Computed values

formula & symmetry & case & functional & remark & result & experiment \\
\hline
Nb2Ru4CuAl3 & Amm2 & -1.6% biaxial strain in the (010) plane & GGA-PBEsol & - & V/N 14 Å³ per atom & - \\
1T-PtSe2 & P-3m1 & -2.25% biaxial strain in the (0001) plane, other dimensions held & PBE+D3(BJ) & without LO-TO splitting & top zone-centre optical mode 224 cm⁻¹ & - \\
ordered W0.5Mo0.5Se0.75Te1.25 & P3m1 & - & GLLB-SC & doubtful: the gap is so narrow that the bands may be inverted & directionally averaged hole effective mass (harmonic mean) 0.696 m_e & - \\
GeSi2O6 & C222 & +2% biaxial strain in the (100) plane & LDA & doubtful & directionally averaged hole effective mass (harmonic mean) 2.720 m_e & - \\
Fe4Co & Fmmm & -1% biaxial strain in the (001) plane & GGA-PBEsol & doubtful & density of states within about 0.2 eV of the Fermi energy 0.867 states/eV per atom & - \\
MnFe2Pt3Ni6 & Pmm2 & - & GGA-PBEsol & - & theoretical density 12.73 g/cm3; average nearest-neighbour interatomic distance 2.516 Å; lattice constant a 3.629 Å; unit-cell edge length b 3.655 Å; cell length c 10.86 Å; average nearest-neighbor distance at the 12-coordinate Pt site 2.599 Å & - \\
Pb2Hg3SeTe4 & Imm2 & +3.6% shear strain between [001] and [100] & GGA-PBEsol & - & strain energy per atom 0.964 meV atom⁻¹; stress in shear 0.249 GPa & - \\
MgFeF4 & Cmmm & -2.25% uniaxial strain along [001], other dimensions held & PBE+U & - & largest single-site spin moment (m_max) 3.813 μB; strain energy per atom 3.862 meV atom⁻¹; uniaxial tensile stress (negative in compression) -3.856 GPa & - \\
ordered Zr0.5Hf0.5O2 & P-4m2 & - & MACE-MPA-0 (machine-learned potential) & - & V/N 12 Å³ per atom & - \\
Li2MgNiF7 & Imma & - & PBE+U & - & lattice constant a 7.181 Å; unit-cell edge length b 10.17 Å; cell length c 6.953 Å & - \\
Sr2TiIrO6 & I4/m & - & MACE-MPA-0 (machine-learned potential) & - & V/N 13 Å³ per atom & - \\
ScTaO4 & Cmc21 & at 6 GPa & GGA-PBEsol & - & V/N 12 Å³ per atom & - \\
Na2La2Zr3O10 & I4/mmm & on the lattice of Na2La2Ti3O10 & GGA-PBEsol & - & calculated lowest direct band-gap energy E_dir 3.088 eV & - \\
4H-SiC & P63mc & +4.5% biaxial strain in the (0001) plane, other dimensions held & GGA-PBE & - & strain energy per atom 70.01 meV atom⁻¹; average in-plane stress (σ_xx + σ_yy)/2 (tensile > 0) 21.55 GPa & - \\
ordered WS0.5Se0.5Te & P3m1 & at 0.5 GPa & HSE06@PBE & - & calculated lowest direct band-gap energy E_dir 1.514 eV & - \\
CaSrZrSnO6 & F-43m & - & r²SCAN & - & V/N 14 Å³ per atom & - \\
VNbS4 & - & sheet, +1% biaxial strain in its plane & GGA-PBEsol & - & density of states within about 0.2 eV of the Fermi energy 0.830 states/eV per atom; DOS spin polarization near E_F -14.14 %; largest single-site spin moment (m_max) 0.345 μB & - \\
Ge2ZrSnO6 & R3m & +1% biaxial strain in the (10-10) plane & GGA-PBEsol & - & V/N 14 Å³ per atom & - \\
HfTiMn3Fe & P63/mmc & - & GGA-PBE & - & magnetization M 0.0 μ_B/atom & - \\
ordered Ge0.5Si0.5O2 & C2 & at 4 GPa & r²SCAN+rVV10 & doubtful & directionally averaged hole effective mass (harmonic mean) 3.394 m_e & - \\
Zn2NBr & - & sheet, +2% biaxial strain in its plane & GGA-PBE & doubtful & IP 4.5 eV & - \\
Ba2PbO4 & Pbam & on the lattice of Sr2PbO4 & RPBE & - & directionally averaged hole effective mass (harmonic mean) 1.441 m_e & - \\
TiSe2 & - & sheet, -3% biaxial strain in its plane & GGA-PBEsol & - & density of states within about 0.2 eV of the Fermi energy 0.354 states/eV per atom; strain energy per atom 17.43 meV atom⁻¹; average in-plane stress σ_2D (+ tensile, − compressive) -2.811 N/m & - \\
Ni3RhAl4 & Im-3m & - & GGA-PBE & - & theoretical density 6.390 g/cm3; average nearest-neighbour interatomic distance 2.537 Å; lattice constant a 5.859 Å; average nearest-neighbor distance at the 8-coordinate Ni site 2.537 Å & - \\
WO3 & P4/nmm & +0.8% biaxial strain in the (001) plane & LDA & - & out-of-plane strain ε_⊥ for the (001) orientation -0.561 % & - \\
MgZnO2 & R-3m & -1.5% uniaxial strain along [0001] & GGA-PBEsol & without LO-TO splitting & top zone-centre optical mode 539 cm⁻¹ & - \\
FeI2 & - & sheet, +2.4% biaxial strain in its plane & SevenNet-l3i5 (machine-learned potential) & - & strain energy per atom 6.512 meV atom⁻¹; average in-plane stress σ_2D (+ tensile, − compressive) 0.883 N/m & - \\
fcc Pd & - & - & GGA-PBE & - & theoretical density 11.52 g/cm3; average nearest-neighbour interatomic distance 2.789 Å; lattice constant a 3.944 Å; average nearest-neighbor distance at the 12-coordinate Pd site 2.789 Å & density 12 g/cm³ (at STP), a = 3.882 Å (fcc, 293 K) \\
ordered PbS0.25Se0.25Te0.5 & C2/m & +1.5% uniaxial strain along [100] & LDA & - & V/N 29 Å³ per atom & - \\
pyrite-type RuO2 & - & - & SevenNet-l3i5 (machine-learned potential) & - & formation energy -0.9 eV per atom & RuO2 (P42/mnm): formation enthalpy -72.8 kcal/mol (298 K) \\
InGa5As6 & R3 & on the lattice of InGa5P6 & GGA-PBEsol & - & calculated E_gap 0.8 eV & - \\
zinc-blende Si0.5Ge0.5 & - & - & rVV10 & without LO-TO splitting & top zone-centre optical mode 398 cm⁻¹ & Si0.5Ge0.5 (diamond-type random alloy, Fd-3m): highest zone-centre phonon 490 cm⁻¹ (film, 300 K, Raman scattering) \\